Calculated properties

Q: What does GW (G0W0@r2SCAN) give for a neutral vacancy on the Si sublattice (V_Si) (site 2 of 5) in ordered Sn0.5Si2.5N4 (space group Pm, no. 6) (28-atom host supercell)?
A: The theoretical widest gap near the Fermi level is 3.299 eV and the theoretical gap between filled and empty levels is 3.299 eV.

Task: estimate the HSE06 hybrid DFT result for a neutral vacancy on the O sublattice (V_O) (site 2 of 3) in Rb4K2Fe2O5 (space group Cm, no. 8) (26-atom host supercell).
Answer: theoretical widest gap near the Fermi level 1.641 eV, theoretical gap between filled and empty levels 0.382 eV, net spin moment of the cell 2 μB and largest spin moment on one atom 3.378 μB

Task: estimate the HSE06 hybrid DFT result for Ge substituting for P in Ga4PAs3 (space group P-4m2) (1 in 4).
Answer: theoretical widest gap near the Fermi level 1.431 eV and theoretical gap between filled and empty levels 0.000 eV
In the lab, Ga4PAs3 (alloy, F-43m) shows a band gap of 1.72 eV (film, photoluminescence).

Q: What does B3LYP+SOC give for a neutral Se self-interstitial (Se_i) in ordered Hg0.5Zn0.5Se (space group Pmn21, no. 31) (32-atom host supercell)?
A: The theoretical widest gap near the Fermi level is 1.024 eV and the theoretical gap between filled and empty levels is 1.024 eV.

Task: estimate the HSE06 hybrid DFT result for Mn on the Cd site (Mn_Cd) (next to 2 S, 1 Se and 1 Te) in Cd6S4SeTe (space group P1, no. 1) (sublattice concentration 1/12).
Answer: theoretical widest gap near the Fermi level 1.217 eV, theoretical gap between filled and empty levels 1.217 eV, net spin moment of the cell 5 μB and largest spin moment on one atom 4.502 μB

Task: estimate the DFT (PBEsol) result for Al on the Ga site (Al_Ga) (site 1 of 2) in BaGa4O7 (space group Pmn21, no. 31) (sublattice concentration 1/16).
Answer: theoretical widest gap near the Fermi level 2.861 eV and theoretical gap between filled and empty levels 2.861 eV

Q: What does DFT-LDA give for a neutral K vacancy (site 1 of 2) in KFeSSe (space group P2) (48-atom cell)?
A: The theoretical widest gap near the Fermi level is 0.358 eV and the theoretical gap between filled and empty levels is 0.000 eV.

Task: estimate the GW (G0W0@r2SCAN) result for rock-salt SrS.
Answer: theoretical widest gap near the Fermi level 3.989 eV and theoretical gap between filled and empty levels 3.989 eV
Experiment gives it a band gap of 4.3 eV (face-centred cubic).

Task: estimate the DD-RSH-CAM result for Br on the Se site (Br_Se) (site 4 of 4) in Zr3S2Se4 (space group P3m1, no. 156) (sublattice concentration 1/16).
Answer: theoretical widest gap near the Fermi level 0.574 eV and theoretical gap between filled and empty levels 0.000 eV

Task: estimate the CAM-B3LYP result for BaZrO3 (space group I4/mcm).
Answer: theoretical widest gap near the Fermi level 7.928 eV and theoretical gap between filled and empty levels 7.928 eV
Experiment gives BaZrO3 (cubic perovskite, Pm-3m) a band gap of 5.33 eV.

Task: estimate the HSE06 hybrid DFT result for a neutral vacancy on the Zn sublattice (V_Zn) (site 2 of 3) in HgZn3S3Te (space group R3m, no. 160) (32-atom host supercell) (remark: doubtful: the moment doesn't fit the electron count, so bands are partly filled on this k-mesh).
Answer: theoretical widest gap near the Fermi level 0.536 eV, theoretical gap between filled and empty levels 0.000 eV, net spin moment of the cell 1 μB and largest spin moment on one atom 0.336 μB

Task: estimate the HISS+SOC result for a neutral Sb-on-Al antisite in Ga3AlPSb3 (space group Pmm2) (32-atom cell).
Answer: theoretical widest gap near the Fermi level 0.907 eV and theoretical gap between filled and empty levels 0.907 eV

Task: estimate the HSE06 hybrid DFT result for neutral antisite Y on the Au sublattice (Y_Au) in Ba2YAuO6 (space group Fm-3m, no. 225) (40-atom host supercell) (remark: doubtful).
Answer: theoretical widest gap near the Fermi level 2.957 eV

Task: estimate the r2SCAN+rVV10 result for P on the O site (P_O) in ilmenite NiTiO3 (sublattice concentration 1/24) (remark: not the ground state).
Answer: theoretical widest gap near the Fermi level 0.743 eV and theoretical gap between filled and empty levels 0.743 eV

Q: What does r2SCANh give for Sb on the Sn site (Sb_Sn) in RbSn2Cl5 (space group Fmmm, no. 69) (sublattice concentration 1/8) (remark: doubtful)?
A: The theoretical widest gap near the Fermi level is 1.829 eV.

Q: What does r2SCAN meta-GGA give for P on the O site (P_O) (site 1 of 3) in BiBO3 (space group P21/c, no. 14) (sublattice concentration 1/24)?
A: The theoretical widest gap near the Fermi level is 2.024 eV and the theoretical gap between filled and empty levels is 0.894 eV.

Q: What does r2SCAN meta-GGA give for alpha-Bi2Te3?
A: The theoretical widest gap near the Fermi level is 0.753 eV and the theoretical gap between filled and empty levels is 0.753 eV.
When Bi2Te3 (R-3m) is measured, the band gap is 0.13 eV (trigonal).

Q: What does HSE06 hybrid DFT give for C on the S site (C_S) (site 1 of 3) in GeS2 (space group Fdd2, no. 43) (sublattice concentration 1/24)?
A: The theoretical widest gap near the Fermi level is 2.738 eV, the theoretical gap between filled and empty levels is 2.738 eV, the net spin moment of the cell is 2 μB and the largest spin moment on one atom is 1.102 μB.
Experimentally, undoped GeS2 (amorphous) has an optical gap of 3.07 eV.

Task: estimate the r2SCAN+D3(BJ)-ATM+SOC result for a neutral vacancy on the S sublattice (V_S) (site 1 of 5) in W3Mo2S5Se5 (space group Cm, no. 8) (30-atom host supercell).
Answer: theoretical widest gap near the Fermi level 0.571 eV and theoretical gap between filled and empty levels 0.571 eV

Task: estimate the GW (G0W0@r2SCAN) result for a neutral vacancy on the O sublattice (v_O) (site 3 of 5) in Ba2VPO7 (space group Cm, no. 8) (33-atom host supercell).
Answer: theoretical widest gap near the Fermi level 5.032 eV and theoretical gap between filled and empty levels 5.032 eV

Q: What does HSE06 hybrid DFT give for a neutral O vacancy (next to 3 Sn and 1 Zn) in SnZnO2 (space group Pm) (32-atom cell)?
A: The theoretical widest gap near the Fermi level is 0.944 eV and the theoretical gap between filled and empty levels is 0.944 eV.

Q: What does M08-SO give for NaI3O8 (space group P-4, no. 81)?
A: The theoretical widest gap near the Fermi level is 7.666 eV and the theoretical gap between filled and empty levels is 7.666 eV.

Task: estimate the HISS result for neutral antisite Al on the In sublattice (Al_In) (site 3 of 4) in ordered In0.625Al0.375As (space group P222, no. 16) (32-atom host supercell).
Answer: theoretical widest gap near the Fermi level 1.620 eV and theoretical gap between filled and empty levels 1.620 eV

Task: estimate the r2SCAN+rVV10 result for Cd substituting for Sc (site 1 of 2) in Sc2S3 (space group Fddd) (1 in 16).
Answer: theoretical widest gap near the Fermi level 1.437 eV and theoretical gap between filled and empty levels 0.000 eV
As measured, undoped Sc2S3 (Fddd) has a band gap of 2.8 eV.